MACE-MPA-0 (machine-learned potential) run on In5AlAs4P2 (No. 25), Sn_In (site 2 of 3), 1/10 substitution finished: substitutional energy = 0.7 eV
PBE0@PBE run on HfSSe (No. 8), two-dimensional structure, thickness 1 layer finished: valence band maximum below the vacuum level = 6.7 eV
DFT (PBE) run on SnGeTe2 (No. 8) finished: calculated minimum direct band gap = 0.240 eV
DFT (PBEsol) run on intermetallic AgCuAl (No. 44), V_Ag×, 27 atoms per supercell finished: average outward displacement of the defect's nearest neighbors = -0.077 Å, largest host-atom relaxation distance = 0.301 Å
DFT (PBEsol) run on beta-Ge3N4, O_N (site 2 of 2), 1/16 substitution finished: substitutional energy = -0.4 eV
PET-OMat-S (machine-learned potential) run on ScZnAlO4 (scandium zinc aluminum oxide) (No. 160), Cu_Zn, at a (0001) biaxial strain of -3% (ordered structure's axes), site fraction 1/4 finished: substitutional energy = 2.4 eV
DFT (PBEsol) run on intermetallic RuIr (No. 187), (11-20) surface, film thickness 5.4 Å finished: density of states within about 0.2 eV of the Fermi energy = 1.611 states/eV per atom
r²SCAN+D3(BJ)-ATM run on In2GaAl3N6 (indium gallium aluminum nitride) (No. 156), Ge_N (site 6 of 6), 1/18 substitution finished: calculated largest spacing between adjacent energy levels near the Fermi level = 0.620 eV, calculated energy of the lowest unoccupied state relative to the highest occupied state = 0.000 eV
DFT (PBEsol) run on intermetallic Ag3Zn2 (No. 166) finished: density of states within about 0.4 eV of the Fermi energy = 0.279 states/eV per atom
HSEsol run on CsCl-type IrGa finished: calculated energy band gap = 0.0 eV
DFT (PBE) run on Ba2CaPbO (barium calcium lead oxide) (No. 123) finished: D_calc = 5.797 g/cc, average nearest-neighbor distance ⟨dNN⟩ = 2.852 Å, lattice constant a = 5.579 Å, c-axis length = 4.951 Å, mean bond length at the Ba site for 2-fold coordination = 2.789 Å, mean bond length at the Ca site for 2-fold coordination = 2.476 Å
DFT (PBE) run on wurtzite InN (No. 186), (11-20) surface, film thickness 5.3 Å finished: electron affinity χ = 4.8 eV; vs experiment: InN (P63mc): electron affinity 5.8 eV
DFT (PBEsol) run on Ga3Sc2AlN6 (gallium scandium aluminum nitride) (No. 157), (10-10) surface, film thickness 9.9 Å finished: average nearest-neighbor distance ⟨dNN⟩ = 1.921 Å, height difference between the highest and lowest nuclei in the film = 8.493 Å, min. internuclear distance = 1.859 Å
DFT (PBEsol) run on Sn3S2Se4 (No. 8), two-dimensional structure, 2 ML (remark: doubtful) finished: valence band maximum below the vacuum level = 5.9 eV
optB88-vdW run on Zn2AsBr (R3m), sheet, 1 layer (remark: doubtful: it includes the strain energy of another functional's geometry) finished: ΔHf = -0.3 eV per atom
PW91 run on intermetallic PtZnGa2Al2 (No. 160), (010) surface, film thickness 8.4 Å (remark: doubtful: it includes the strain energy of another functional's geometry) finished: E_surf = 0.9 J m⁻²
DFT (PBEsol) run on Mg4ZnO5 (magnesium zinc oxide) (No. 12) finished: me* = 0.32 m0
MACE-MPA-0 (machine-learned potential) run on ZrWSi (zirconium tungsten silicide) (No. 46) (remark: without LO-TO splitting) finished: highest phonon wavenumber at q = 0 (without LO–TO splitting) = 267 cm-1
optB88-vdW run on SrLa (P-6m2), (11-20) surface, 5.8 Å film finished: density of states within about 0.2 eV of the Fermi energy = 1.655 states/eV per atom
DFT (PBE) run on Li3Cl2Br (P3m1), S substituting for Br (site 2 of 2), 1 in 8 finished: lattice constant a = 3.992 Å, c-axis length = 19.50 Å, average bond length at the dopant site (4 nearest neighbors) = 2.462 Å, ΔV/V (per-atom volumes) = -0.700 %
DFT (PBE) run on GeSb2Te4, Sb_Ge× in a sheet, 28 atoms per supercell finished: height difference Δz between the highest and lowest atoms = 11.25 Å, average outward displacement of the defect's nearest neighbors = 0.154 Å, largest host-atom relaxation distance = 0.154 Å
DFT (PBE) run on BaSrHf2Pt4Bi4 (No. 160) (remark: doubtful: it includes the strain energy of another functional's geometry) finished: ΔH_mix relative to SrHfPt2Bi2 (R3m) and BaHfPt2Bi2 (R3m) = 0.087 meV atom⁻¹
TPSS run on intermetallic ScNi3 (No. 221) finished: density of states within about 0.4 eV of the Fermi energy = 0.818 states/eV per atom, spin polarisation near the Fermi level = -35.02 %, largest local spin magnetic moment μ_spin = 0.244 Bohr magnetons
MACE-MPA-0 (machine-learned potential) run on ZrHfO4 (zirconium hafnium oxide) (No. 59), (010) surface, film thickness 5.3 Å finished: E_surf = 1.6 J m⁻²
DFT (PBE) run on zinc blende SnGe, (110) surface, H-terminated 8.8 Å slab finished: valence band maximum below the vacuum level = 4.5 eV
DFT (PBE) run on Mg2GeSiN4 (No. 7), V_Si×, 32 atoms per supercell finished: largest local spin magnetic moment μ_spin = 0.530 Bohr magnetons
DFT (PBEsol) run on Ga3AlN4 (P3m1), (11-20) surface, 6.4 Å film finished: electron affinity χ = 4.1 eV
DFT (PBEsol) run on HfMoN2O2 (No. 12) finished: volume per atom = 14 Å³/atom
HSE06@PBE run on Ga2AlPAs2 (No. 44), (010) surface, film thickness 6.0 Å finished: valence band maximum below the vacuum level = 5.6 eV
DFT (PBEsol) run on tetragonal WO3 (No. 130) finished: lattice constant a = 5.249 Å, c-axis length = 7.871 Å; vs experiment: a = 5.288, c = 7.863 Å (diffraction)
DFT (PBEsol) run on Ti2CoPtSi2 (titanium cobalt platinum silicide) (No. 11), (010) surface, film thickness 3.7 Å finished: work function φ = 4.7 eV
DFT (PBEsol) run on Nb3C2I (No. 164), W_Nb (3-fold site), x_W = 16.7% finished: lattice constant a = 3.204 Å, c-axis length = 9.512 Å, average bond length at the dopant site (3 nearest neighbors) = 2.119 Å, ΔV/V (per-atom volumes) = -1.916 %